According to PBEsol, BaSrSbCl (space group R3m) (remark: doubtful) has a static dielectric constant κ of 18.

According to HISS, Ca7As3O2 (space group I4/mmm) has a frequency of the lowest Γ-point optical mode (negative values denote imaginary frequencies) of 69.87 cm-1.

According to HSE06, tetragonal PdS (uniaxially strained by +2.4% along [100], zero transverse strain) has a computed band gap of 0.9 eV. Experiment gives unstrained PdS (P42/m) a band gap of 1.6 eV.

According to HSE06, YInTi2O7 (space group Imma) has an average volume per atom of 11 Å³ per atom.

At the GW (G₀W₀@PBEsol) level, 2H-WS2 shows a computed band gap of 1.5 eV. In experiments on it, the band gap is 1.3 eV (single crystal, p-type).

At the HSE06 level, NbNiPt (space group Pma2) shows a mean density of states in a window of roughly ±0.4 eV centred on E_F of 0.582 states/eV per atom, a spin polarization near the Fermi level of 12.00 % and a maximum site-projected spin moment of 0.870 μ_B.

According to r2SCAN, Mn4FeRu3Ni4In4 (space group P-43m) has a mean density of states in a window of roughly ±0.4 eV centred on E_F of 0.673 states/eV per atom, a spin polarization near the Fermi level of -5.61 % and a maximum site-projected spin moment of 3.800 μ_B.

At the rVV10 level, C5H10N2O5 (space group C2/c) (at 0.5 GPa) shows an average volume per atom of 8 Å³ per atom. In the lab, C5H10N2O5 (C2/c) at ambient pressure shows a volume of 8.90 Å³/atom (150 K, diffraction).

At the MACE-MPA-0 (machine-learned potential) level, Co6Ag (space group C2/m) shows an average volume per atom of 12 Å³ per atom.

According to BEEF-vdW, Li4Sr4As3P (space group Pm) (at 1 GPa) has a directionally averaged hole effective mass (harmonic mean) of 0.336 m_e.

At the r2SCAN level, Ta3Zr2Fe2 (space group C2/m) (+2.4% biaxial strain in the (001) plane) shows an average volume per atom of 18 Å³ per atom.

At the AM05 level, ZrW2NbC4 (space group C2/m) (ε_biax = +2.4% in the (001) plane) shows a mean density of states in a window of roughly ±0.2 eV centred on E_F of 0.307 states/eV per atom.

According to r2SCAN50, ScSeCl (space group Pmmn) has a strong-absorption edge at α = 10 × 10⁴ cm⁻¹ of 5.603 eV, a reflectivity at 589 nm of 12.57 %, a n(589 nm) of 2.099, a k (589 nm) of 0.000, a n(193 nm) of 3.205 and a k (193 nm) of 1.352.

According to r2SCAN, CdC2N2S2 (space group C2/c) has a computed band gap of 3.0 eV.

At the r2SCAN level, BaAg2CuF8 (space group I-4) shows a magnetic moment per atom of 0.1 μB per atom.

At the PBEsol level, Ba2MnP2O8 (space group C2/m) (ε_biax = +1.6% in the (001) plane) shows a maximum site-projected spin moment of 4.202 μ_B, a strain energy E_s of 3.590 meV/atom and a half-trace of the in-plane stress tensor (compression negative) of 2.159 GPa.

At the r2SCAN level, SrMg6Zn4 (space group P-6m2) shows a ΔH_f of -0.1 eV/atom.

According to HSE06, beta-FeSi2 (at 6 GPa) has a cell length a of 9.673 Å, a unit cell dimension b of 7.592 Å, a length of lattice vector c of 7.657 Å, a density of 5.292 g/cc, an average nearest-neighbor distance ⟨d_NN⟩ of 2.277 Å and a minimum distance from Fe to its nearest neighbors of 2.274 Å. In the lab, FeSi2 (Cmce) at ambient pressure shows a density of 4.9 g/cm³ (300 K). In the lab, FeSi2 (beta, orthorhombic, Cmce) shows a = 9.877, b = 7.814, c = 7.83 Å (Cmce setting, powder XRD, on the paper's own axes).

According to SevenNet-l3i5 (machine-learned potential), Mn7CuN2 (space group P4/mmm) has an average volume per atom of 11 Å³ per atom.

At the EV93 level, TaMnSe5 (space group P21/m) (uniaxial strain ε = +0.75% along [010]) (remark: not the ground state) shows a computed band gap of 0.0 eV.

According to SevenNet-l3i5 (machine-learned potential), CaGaAsO (space group P63mc) (+1.5% shear, axes [0001] and [1-100]) has a strain energy E_s of 0.305 meV/atom and a shear stress component of 0.339 GPa.

At the PBEsol level, Ga3Al3Sb2PAs3 (space group Cm) (+1.5% uniaxial strain along [100]) shows a directionally averaged hole effective mass (harmonic mean) of 0.161 m_e, a strain energy E_s of 1.651 meV/atom and a σ_uniaxial (tensile > 0) of 1.511 GPa.

According to BEEF-vdW, FeCoPd4Ni10 (space group C2/m) (uniaxial strain ε = +0.5% along [010]) has a mean density of states in a window of roughly ±0.4 eV centred on E_F of 1.226 states/eV per atom, a spin polarization near the Fermi level of -57.79 % and a maximum site-projected spin moment of 2.749 μ_B.

According to HSE06, CsHTe (space group P21/m) has a computed minimum direct energy gap of 3.388 eV.